{"formula": "rhombohedral Cs₂Pb₂O₃", "sg": "R3̄m", "xc": "hybrid DFT (HSE06)", "calculated direct band gap [eV]": 2.09, "theoretical density [g/cc]": 6.22, "ΔE vs. competing phases [meV atom⁻¹]": 13}
{"formula": "orthorhombic Li₄Ge₅O₁₂", "sg": "I2₁2₁2₁", "xc": "DFT (r2SCAN)", "volume per atom [Å3/atom]": 10, "measured": "Li4Ge5O12 (P-1): volume = 9.88 Å³/atom (diffraction)"}
{"formula": "orthorhombic Ca(N₃)₂", "sg": "Fddd", "xc": "r²SCAN+rVV10", "lowest optic-mode frequency ω_opt,min [cm-1]": 53, "maximum zone-center phonon frequency with LO-TO splitting [cm-1]": 2258, "combined spectral width of the hyperbolic regions [cm-1]": 183, "wavenumber of the lowest infrared-active vibration [cm-1]": 190}
{"formula": "cubic AgWO₃", "sg": "Pm3̄m", "xc": "r²SCAN, for the best-conducting or the mean polarisation", "lowest plasmon excitation energy (polarization-averaged or polarized along the best-conducting direction) [eV]": 2.30}
{"formula": "FrAl3O5", "sg": "C2/c", "xc": "DFT (r2SCAN)", "volume per atom [Å3/atom]": 17}
{"formula": "tetragonal Ba₂PoO₄", "sg": "I4/mmm", "xc": "hybrid DFT (HSE06)", "calculated direct band gap [eV]": 0.89, "theoretical density [g/cc]": 6.97, "ΔE vs. competing phases [meV atom⁻¹]": 8}
{"formula": "tetragonal ordered Cd₀.₅Zn₀.₅SiAs₂", "sg": "I4̄", "xc": "hybrid DFT (HSE06)", "calculated direct band gap [eV]": 1.77}
{"formula": "LiSrP", "sg": "P63/mmc", "xc": "r²SCAN+rVV10", "wavenumber of the lowest optical phonon at the Γ point [cm-1]": 95, "maximum zone-center phonon frequency with LO-TO splitting [cm-1]": 452, "mean polar phonon frequency [cm-1]": 149}
{"formula": "rhombohedral NaCON", "sg": "R3̄c", "xc": "DFT (r2SCAN)", "ΔHf [eV/atom]": -1.1}
{"formula": "MgWO4", "sg": "C2/m", "xc": "r²SCAN+rVV10", "ΔHf [eV/atom]": -2.7, "measured": "MgWO4 (P2/c): formation enthalpy = -1518 kJ/mol"}
{"formula": "orthorhombic SrSnSiS₄", "sg": "Ama2", "xc": "r²SCAN+rVV10", "ΔHf [eV/atom]": -1.2}
{"formula": "K2AgAs3Se6", "sg": "P21/c", "xc": "DFT (r2SCAN)", "optical dielectric constant": 6.62}
{"formula": "cubic Na₂LiAlF₆", "sg": "Fm3̄m", "xc": "DFT (r2SCAN)", "optical dielectric constant": 1.90}
{"formula": "orthorhombic Na₃WO₃N", "sg": "Pmn2₁", "xc": "DFT (r2SCAN)", "theoretical density [g/cc]": 4.15, "ΔE vs. competing phases [meV atom⁻¹]": -6, "cohesion energy [eV/atom]": 4.85}
{"formula": "BiBr3", "sg": "R-3c", "xc": "DFT (r2SCAN)", "electronic part of the relative permittivity at the r²SCAN level": 5.80}
{"formula": "Pr3Al5O12", "sg": "Ia-3d", "xc": "hybrid DFT (HSE06)", "remark": "4f levels left out", "calculated E_gap [eV]": 5.3}
{"formula": "orthorhombic SO₂Cl₂", "sg": "Fdd2", "xc": "r²SCAN+rVV10", "theoretical density [g/cc]": 2.16, "ΔE vs. competing phases [meV atom⁻¹]": -78, "cohesion energy [eV/atom]": 3.15}
{"formula": "orthorhombic KTh₂N₃", "sg": "Immm", "xc": "DFT-PBEsol", "volume per atom [Å3/atom]": 18}
{"formula": "NaNdTi2O6", "sg": "Cmcm", "xc": "DFT (r2SCAN)", "volume per atom [Å3/atom]": 11}
{"formula": "tetragonal Sc₂Ir₃AgCd₂", "sg": "P4/mmm", "xc": "DFT (r2SCAN)", "volume per atom [Å3/atom]": 17}
{"formula": "matlockite-type SrClF", "sg": "P4/nmm", "xc": "r²SCAN+D3", "theoretical density [g/cc]": 4.03, "ΔE vs. competing phases [meV atom⁻¹]": -63}
{"formula": "Lu5YCu4", "sg": "P4/m", "xc": "DFT (r2SCAN)", "volume per atom [Å3/atom]": 22}
{"formula": "tetragonal Zr₂Cu", "sg": "I4/mcm", "xc": "PBEsol with the coupling to phonons", "γ [mJ/(mol K²)]": 29.18}
{"formula": "rhombohedral Ba₂CuSbF₂", "sg": "R3m", "xc": "r²SCAN+rVV10", "calculated Kane energy parameter of the lowest vertical band-to-band transition [eV]": 0.45}
{"formula": "AlB2-type NbB₂", "xc": "DFT (r2SCAN)", "theoretical density [g/cc]": 6.87, "ΔE vs. competing phases [meV atom⁻¹]": -72, "N(EF) [per eV per atom]": 0.33, "measured": "density = 6.97 g/cm³ (hexagonal)"}
{"formula": "Cs2Sn2O3", "sg": "C2/c", "xc": "r²SCAN+rVV10", "electron effective mass for density of states calculations [mₑ]": 0.41, "lightest principal electron mass [mₑ]": 0.19, "maximum directional electron effective mass [mₑ]": 0.77, "energy of the next band above the CBM at the same k-point, relative to the CBM [eV]": 0.42, "hole density-of-states effective mass [mₑ]": 0.31, "hole effective mass in the lightest direction [mₑ]": 0.26}
{"formula": "trigonal MgMoZn₈", "sg": "P3̄m1", "xc": "DFT (r2SCAN)", "ΔHf [eV/atom]": 0.0}
{"formula": "calcite CaCO3", "sg": "R-3c", "xc": "hybrid DFT (HSE06)", "static k value": 8, "measured": "static permittivity = 8 (calcite)"}
{"formula": "tetragonal K₂FeGaTe₄", "sg": "I4̄2m", "xc": "r²SCAN+rVV10", "volume per atom [Å3/atom]": 31}
{"formula": "orthorhombic CsHg₂", "sg": "Imma", "xc": "phonons alone in r²SCAN, at 300 K", "electron MFP at 300 K from r²SCAN [nm]": 4.2}
{"formula": "monoclinic ZnBe₂F₆", "sg": "C2", "xc": "DFT (r2SCAN)", "static k value": 4}
{"formula": "Rb4GeSi2Te6", "sg": "P1", "xc": "DFT (r2SCAN)", "ΔHf [eV/atom]": -0.7}